Calculations on Cs2NaAlCl6 in Fm-3m with DFT-PBEsol yield a calculated bandgap energy of 4.08 eV.
Calculations on monoclinic CaGeBr4 in C2/m, No. 12 (lattice parameters set to CaGeCl4 values) with rVV10 yield a lowest optical-branch frequency at the BZ center (negative for an imaginary mode) of 37.45 cm^-1.
With r²SCAN+rVV10, we obtain for Rh2Ni2Mg3In in Fmmm (+3% biaxial strain in the (100) plane) a V/N of 14.9 A^3/atom.
With DFT-HSE06, we obtain for tetragonal Ga2Sc2YN5 in I4/mmm, No. 139 a calculated bandgap energy of 1.28 eV.
As measured, Mg2TiO4 (alloy, Fd-3m) has a highest zone-centre phonon of 728 cm⁻¹ (Raman spectroscopy). With DFT-PBEsol, we obtain for orthorhombic dimagnesium titanate in Pbam, No. 55 (remark: without LO-TO splitting) a highest optical phonon frequency at Γ of 711 cm^-1.
Calculations on tetragonal Zn4HgSSe4 in I-4m2, No. 119 with DFT-r2SCAN yield a V/N of 23.3 A^3/atom.
With DFT-r2SCAN, we obtain for Ag3In in P63/mmc a ρ(300 K) of 6.3 μΩ·cm.
With HISS, we obtain for Si4GeSn3 in Pmm2 (at 2 GPa) a lowest optical-branch frequency at the BZ center (negative for an imaginary mode) of 73.36 cm^-1.